{"formula": "olivine-type LiNiPO₄", "xc": "LAK", "spin moment of Ni [μB]": 1.72, "experimental value": "ordered moment = 2.2 μB (olivine, for Ni)"}
{"formula": "chalcopyrite CuGaTe2", "sg": "I-42d", "xc": "HSEsol", "calculated band gap [eV]": 1.40, "experimental value": "band gap = 1.24 eV (chalcopyrite, direct)"}
{"formula": "hexagonal CuS", "xc": "SCAN", "remark": "the same as without the splitting, since it is a metal in SCAN", "highest phonon at Γ with LO-TO splitting [cm⁻¹]": 446}
{"formula": "C", "sg": "#227", "case": "at the r2SCAN geometry", "xc": "RPA", "bulk modulus [GPa]": 453, "experimental value": "bulk modulus = 443 GPa (diamond, 298 K)"}
{"formula": "Ti₂Ag", "sg": "#139", "xc": "DFT-LDA", "volume [Å³/atom]": 16.0}
{"formula": "SrB4O7", "sg": "Pmn21", "xc": "PBE+D3", "calculated least direct gap [eV]": 7.64}
{"formula": "2H-SnS2", "sg": "P-3m1", "xc": "PBE+D3", "static dielectric constant": 15.4, "experimental value": "static permittivity = 17.8 (in the basal plane, infrared reflectivity)"}
{"formula": "CsErZnTe₃", "sg": "#63", "xc": "optB88-vdW", "volume [Å³/atom]": 35.6, "experimental value": "volume = 35.01 Å³/atom (153 K, diffraction)"}
{"formula": "rutile MnF2", "sg": "P42/mnm", "xc": "PBEsol, Reuss's bound at 300 K, on the crystal relaxed again in that", "bulk modulus [GPa]": 90, "experimental value": "bulk modulus = 89 GPa (rutile, ultrasonic)"}
{"formula": "hexagonal YMnO₃", "sg": "#185", "xc": "r²SCAN", "calculated band gap [eV]": 0.99, "experimental value": "optical gap = 1.28 eV (hexagonal, single crystal, 298 K, absorption edge)"}
{"formula": "titanite-type CaSi₂O₅", "xc": "r²SCAN", "cohesive energy [eV per atom]": 6.30}
{"formula": "orthorhombic I", "xc": "vdW-DF-cx", "calculated band gap [eV]": 0.76, "experimental value": "band gap = 1.3 eV"}
{"formula": "rutile RuO₂", "xc": "revPBE+D3", "calculated band gap [eV]": 0.00, "experimental value": "band gap = 0 eV (a metal, no gap)"}
{"formula": "scheelite-type PbWO4", "sg": "I41/a", "xc": "HSEsol", "remark": "of the electrons alone, at long wavelengths", "refractive index": 2.11, "birefringence": 0.0575, "experimental value": "refractive index = 2.269 (stolzite, at 589 nm), size of the birefringence = 0.08 (stolzite, at 589 nm)"}
{"formula": "tetragonal CsO2", "sg": "I4/mmm", "xc": "r2SCAN+D3", "calculated least direct gap [eV]": 0.27}
{"formula": "chalcopyrite CdGeAs₂", "sg": "#122", "xc": "HSE06+D3", "elastic constant C33 [GPa]": 90.1, "elastic constant C44 [GPa]": 45.3, "elastic constant C66 [GPa]": 43.6, "experimental value": "C33 = 83.4 GPa (tetragonal, single crystal, 298 K), C44 = 43.2 GPa (single crystal), C66 = 42.3 GPa (single crystal)"}
{"formula": "SnGeS₃", "sg": "#14", "xc": "GGA-PBEsol", "lattice constant a [Å]": 7.216, "lattice constant b [Å]": 10.030, "lattice constant c [Å]": 6.828, "cell angle β [degrees]": 105.13, "experimental value": "b = 10.22, c = 6.873 Å (on the paper's own axes)"}
{"formula": "CrP4", "sg": "C2/c", "xc": "PBE+U", "longitudinal speed of sound [km/s]": 7.31, "transverse speed of sound [km/s]": 4.50, "Debye temperature [K]": 568}
{"formula": "TlAsSe2", "sg": "P21/c", "xc": "DFT-LDA", "formation energy [eV/atom]": -0.19}
{"formula": "Ba₂BiInS₅", "sg": "#36", "xc": "LAK", "formation energy [eV/atom]": -1.50}
{"formula": "sphalerite (ZnS)", "xc": "AM05", "TO phonon at Γ [cm⁻¹]": 273, "experimental value": "zone-centre TO phonon = 274 cm⁻¹ (cubic, 300 K)"}
{"formula": "wüstite (FeO)", "xc": "DFT-LDA", "elastic constant C33 [GPa]": 460, "elastic constant C44 [GPa]": 84.8, "elastic constant C66 [GPa]": 84.9, "experimental value": "C44 = 46 GPa (wüstite, single crystal)"}
{"formula": "Li₂WO₃(TeO₃)", "sg": "#14", "xc": "HSE", "formation energy [eV/atom]": -1.88}
{"formula": "rocksalt YSb", "sg": "#225", "xc": "HSE06+D3", "bulk modulus [GPa]": 70, "experimental value": "bulk modulus = 58 GPa"}
{"formula": "CsCl-type TlBr", "sg": "#221", "xc": "BLYP", "volume [Å³/atom]": 36.8, "experimental value": "volume = 31.52 Å³/atom (diffraction)"}
{"formula": "LiAlO2", "sg": "P41212", "xc": "HSE", "formation energy [eV/atom]": -2.84, "experimental value": "formation enthalpy = -1190 kJ/mol (298 K, Kubaschewski's thermochemical tables)"}
{"formula": "D022 VAl₃", "xc": "revPBE", "magnetic moment [μB/atom]": 0.00}
{"formula": "hexagonal Sc3In", "sg": "P63/mmc", "xc": "r2SCAN0", "spin moment of Sc [μB]": 0.46, "experimental value": "ordered moment = 0.045 μB (for Sc, zero-field magnetization extrapolated to T = 0)"}
{"formula": "C14 NbMn₂", "xc": "r2SCANh", "volume [Å³/atom]": 15.8}
{"formula": "NaSc(SeO3)2", "sg": "Pnma", "xc": "GGA-PBE", "lattice constant a [Å]": 13.023, "lattice constant b [Å]": 5.564, "lattice constant c [Å]": 8.333, "experimental value": "a = 12.807, b = 5.465, c = 8.141 Å (298 K, diffraction, on the paper's own axes)"}
{"formula": "garnet-type Co₃Al₂Si₃O₁₂", "xc": "HSE06+D3", "remark": "D3 may have made this false", "lattice constant a [Å]": 11.366, "experimental value": "a = 11.459 Å (diffraction)"}
{"formula": "zincblende GaP", "xc": "HSE06+D3", "remark": "of the electrons alone, at long wavelengths", "refractive index": 2.96, "birefringence": 0.000, "experimental value": "refractive index = 3.02"}